Calculated properties

Task: estimate the r2SCAN result for YGeO2(AsO4) (P21/m).
Answer: calculated least direct gap 3.77 eV

Q: What does r2SCAN give for TiTa4AlGe2 (I4/mcm)?
A: The energy of formation is -0.45 eV per atom.

Task: estimate the r2SCAN+rVV10 result for InGeAsS (P63mc).
Answer: energy above competing phases 49 meV/atom

Measurements on MgS (Fm-3m) find a bulk modulus of 78.9 GPa.
Task: estimate the r2SCAN result for B4 magnesium monosulfide.
Answer: bulk modulus 60 GPa

Q: What does r2SCAN give for NaYMg2Cd4Te8 (P-3m1)?
A: The density is 4.95 g/cm³, the energy above competing phases is 22 meV/atom and the cohesive energy is 2.87 eV/atom.

Task: estimate the r2SCAN result for TiTa2Nb3Sn2 (C2).
Answer: net moment 0.00 μB per atom

Q: What does r2SCAN give for BaAcH4 (P4/mmm) (remark: the magnetic order is undecided)?
A: The net moment is 0.05 μB per atom.

Task: estimate the r2SCAN result for B5CN4 (I-4m2).
Answer: net moment 0.00 μB per atom

Q: What does G0W0 with spin-orbit coupling give for CsTiBO4 (F-43m)?
A: The calculated band gap is 6.62 eV.

Q: What does r2SCAN give for a (100)-oriented Cs4TlZr7Ti4Nb7O42 surface (P1)?
A: The surface energy is 0.23 J/m².

Q: What does PBEsol give for the (10-11) surface of Sc4As3Te (R-3m)?
A: The surface energy is 1.16 J/m².

Q: What does HSE06 give for ZnHf2Zr3Ta2O16 (P1)?
A: The calculated least direct gap is 4.82 eV.

As measured, AgSbO3 (Fd-3m) has an optical gap of 2.3 eV (at room temperature, by spectroscopic ellipsometry, on a polished pressed pellet).
Task: estimate the HSE06 result for pyrochlore silver metaantimonate.
Answer: calculated band gap 2.07 eV

Q: What does r2SCAN give for Hf6WO6N6 (R-3)?
A: The bulk modulus is 252 GPa.

Task: estimate the r2SCAN result for Sc4MgPdAu9 (I4).
Answer: volume 18.1 Å³ per atom

Task: estimate the r2SCAN, from the optical spectrum result for Cs6Pt7Ge7 (P-6).
Answer: plasma energy of the free electrons 2.64 eV